First-principles data

D024 HfPd3 in #194 / DFT (r2SCAN) / mean atomic volume: 15.8 A^3/atom [measured: volume = 15.57 Å³/atom (diffraction)]
K2Sb4S7 in #15 / r2SCAN+rVV10 / mean atomic volume: 26.9 A^3/atom [measured: volume = 27.20 Å³/atom (diffraction)]
ordered ZnTe0.2Se0.8 in #119 / DFT (r2SCAN) / mean atomic volume: 23.8 A^3/atom
Mg6TiO8 in #225 / r2SCAN+rVV10 / mean atomic volume: 9.9 A^3/atom
NaMg4P3 in #166 / r2SCAN+rVV10 / mean atomic volume: 21.2 A^3/atom
Hf2Pd in #139 / r2SCAN+rVV10 / mean atomic volume: 19.0 A^3/atom [measured: volume = 19.48 Å³/atom (diffraction)]
HgGa4Sb4Te in #8 / hybrid DFT (HSE06) / mean atomic volume: 30.1 A^3/atom
Y3Si5 in #190 / DFT (r2SCAN) / mean atomic volume: 20.1 A^3/atom
Ti2Al3 in P4/m / DFT (r2SCAN) / mean atomic volume: 15.9 A^3/atom
Bi3Se2 in #166 / r2SCAN+rVV10 / mean atomic volume: 30.0 A^3/atom
Pt3AuBi8 in R-3 / DFT (r2SCAN) / mean atomic volume: 26.5 A^3/atom
CrTiN2 in R-3m / r2SCAN+U / mean atomic volume: 9.3 A^3/atom
LaBiO3 in #161 / DFT (r2SCAN) / mean atomic volume: 17.1 A^3/atom
Sc3ZnO in #221 / DFT (r2SCAN) / mean atomic volume: 16.5 A^3/atom
LaPt6B2 in R-3m / DFT (r2SCAN) / mean atomic volume: 15.8 A^3/atom
MgZrO3 in R-3 / r2SCAN+rVV10 / mean atomic volume: 11.5 A^3/atom